{"formula": "AgLa₅", "sg": "P4/mmm, tetragonal", "case": "+1% biaxial strain parallel to (110)", "xc": "PET-OMat-S (machine-learned potential)", "energy relative to the unstrained cell [meV/atom]": 0.948, "mean in-plane stress, positive in tension [GPa]": 0.443}
{"formula": "Cu₃Ni", "sg": "Pmmm, orthorhombic", "xc": "LDA", "volume [Å³/atom]": 10.8}
{"formula": "BaCu3O4", "sg": "Cmmm", "case": "+4.5% uniaxial strain along [001], other dimensions held", "xc": "CHGNet 0.3.0 (machine-learned potential)", "lowest optical phonon at the zone centre (negative if imaginary) [cm⁻¹]": -48.56}
{"formula": "ilmenite nickel titanium trioxide", "case": "uniaxial ε_[0001] = -1.5%, ε⊥ = 0", "observed": "unstrained NiTiO3 (R-3): highest zone-centre phonon 705 cm⁻¹ (powder, Raman spectroscopy)", "xc": "PBEsol", "remark": "not the ground state; without LO-TO splitting", "highest zone-center phonon frequency [cm-1]": 667}
{"formula": "RhPdSrGe₂", "sg": "I4̄m2, tetragonal", "xc": "LAK", "formation energy [eV/atom]": -0.68}
{"formula": "ordered Cs₀.₂K₀.₈H", "sg": "C2/m, monoclinic", "case": "-1.5% biaxial strain parallel to (001)", "xc": "r2SCAN", "energy relative to the unstrained cell [meV/atom]": 1.028, "mean in-plane stress, positive in tension [GPa]": -0.458}
{"formula": "monoclinic GaTe", "sg": "C2/m", "case": "+3% uniaxial strain along [010]", "xc": "rVV10", "energy relative to the unstrained cell [meV/atom]": 4.344, "uniaxial stress, positive in tension [GPa]": 1.444}
{"formula": "ZnCd₆Se₇", "sg": "R3m, rhombohedral", "xc": "Stillinger-Weber (force field)", "volume [Å³/atom]": 26.9}